Calculated properties

According to GGA-PBEsol, Na2ZnSnTe4 [I-4] has a θ_D from the mean sound velocity of 105.1 K.
At the GGA-PBEsol level, FeBaO3 [Pm-3m] (-2.25% biaxial strain in the (001) plane) shows a total magnetic moment per atom of 0.7 μB per atom. In the lab, unstrained FeBaO3 (cubic perovskite, Pm-3m) shows a saturation moment per atom of 0.7 μB (powder, in a saturating field, magnetisation).
According to GGA-PBEsol, GaV2C [P6_3/mmc] (+3% biaxial strain in the (0001) plane) (remark: without LO-TO splitting) has a maximum zone-center phonon frequency (no LO-TO splitting) of 691 1/cm.
According to MACE-MPA-0 (machine-learned potential), FeNbTa [Imma] has a K_0 of 196 GPa.